GaRhZnTi (No. 119) | DFT (PBEsol) (remark: without LO-TO splitting) | highest phonon wavenumber at q = 0 (without LO–TO splitting): 262 cm^-1
AuK3SeS (No. 161) | r2SCAN meta-GGA (remark: without LO-TO splitting) | highest phonon wavenumber at q = 0 (without LO–TO splitting): 338 cm^-1
Al4InSb5 (No. 119), -0.8% biaxial strain in the (001) plane | r2SCAN meta-GGA (remark: without LO-TO splitting) | highest phonon wavenumber at q = 0 (without LO–TO splitting): 339 cm^-1
Ga3InP3As (No. 160), -1.5% biaxial strain in the (0001) plane, other dimensions held | CHGNet 0.3.0+D3(BJ) (machine-learned potential) (remark: without LO-TO splitting) | highest phonon wavenumber at q = 0 (without LO–TO splitting): 277 cm^-1
Ta3NbV2C6 (P3m1) | DFT (PBEsol) (remark: without LO-TO splitting) | highest phonon wavenumber at q = 0 (without LO–TO splitting): 701 cm^-1
Ti3S2Se4 (No. 156) | r2SCAN+D3(BJ) (remark: without LO-TO splitting) | highest phonon wavenumber at q = 0 (without LO–TO splitting): 366 cm^-1
LaPdZnGe2 (I-4m2), -2% biaxial strain in the (110) plane | PET-MAD-S 1.6 (machine-learned potential) (remark: without LO-TO splitting) | highest phonon wavenumber at q = 0 (without LO–TO splitting): 233 cm^-1
RuNiSrGe2 (No. 119), -1.5% biaxial strain in the (001) plane | DFT (PBEsol) (remark: without LO-TO splitting) | highest phonon wavenumber at q = 0 (without LO–TO splitting): 295 cm^-1
BaCaAs2 (P-6m2), +1% uniaxial strain along [1-100] | r2SCAN meta-GGA (remark: without LO-TO splitting) | highest phonon wavenumber at q = 0 (without LO–TO splitting): 228 cm^-1
Ir3Ti2La (No. 123) | HSE06 hybrid DFT (remark: without LO-TO splitting) | highest phonon wavenumber at q = 0 (without LO–TO splitting): 356 cm^-1
GaMgY (No. 186), at 4 GPa | r2SCAN meta-GGA (remark: without LO-TO splitting) | highest phonon wavenumber at q = 0 (without LO–TO splitting): 319 cm^-1
CaLiN (No. 131) | DFT (PBEsol) (remark: without LO-TO splitting) | highest phonon wavenumber at q = 0 (without LO–TO splitting): 753 cm^-1
Al3RuMn2 (No. 123) | DFT (PBEsol) (remark: without LO-TO splitting) | highest phonon wavenumber at q = 0 (without LO–TO splitting): 352 cm^-1
RuKF6 (No. 149) | DFT (PBEsol) (remark: without LO-TO splitting) | highest phonon wavenumber at q = 0 (without LO–TO splitting): 643 cm^-1
HgBiOTe (Cmme), at 1.5 GPa | r2SCAN meta-GGA (remark: without LO-TO splitting) | highest phonon wavenumber at q = 0 (without LO–TO splitting): 364 cm^-1
CuAuCs4As2 (No. 12), at 6 GPa | r2SCAN meta-GGA (remark: without LO-TO splitting) | highest phonon wavenumber at q = 0 (without LO–TO splitting): 296 cm^-1
NiSr2O2F2 (No. 139) | WC (remark: without LO-TO splitting) | highest phonon wavenumber at q = 0 (without LO–TO splitting): 496 cm^-1
TlPS2Se2 (No. 1) | r2SCAN meta-GGA (remark: without LO-TO splitting) | highest phonon wavenumber at q = 0 (without LO–TO splitting): 530 cm^-1
B20 AlPd, +0.75% shear strain between [110] and [001] | MEAM (force field) (remark: without LO-TO splitting) | highest phonon wavenumber at q = 0 (without LO–TO splitting): 312 cm^-1
AlAu2 (No. 12) | r2SCAN meta-GGA (remark: without LO-TO splitting) | highest phonon wavenumber at q = 0 (without LO–TO splitting): 299 cm^-1
TiCu2As2 (No. 164) | MACE-MPA-0 (machine-learned potential) (remark: without LO-TO splitting) | highest phonon wavenumber at q = 0 (without LO–TO splitting): 208 cm^-1
TiAs2O6H2 (No. 147), on the lattice of TiAs2O6F2 | r2SCAN+D3(BJ) (remark: without LO-TO splitting) | highest phonon wavenumber at q = 0 (without LO–TO splitting): 2249 cm^-1
cubic BN, +1.2% uniaxial strain along [001] | r2SCAN meta-GGA (remark: without LO-TO splitting) | highest phonon wavenumber at q = 0 (without LO–TO splitting): 1034 cm^-1 [experiment: unstrained BN (zinc blende (cubic), F-43m): highest zone-centre phonon 1056 cm⁻¹ (Raman scattering)]
WLuMgCaO6 (No. 8) | DFT (PBEsol) (remark: without LO-TO splitting) | highest phonon wavenumber at q = 0 (without LO–TO splitting): 775 cm^-1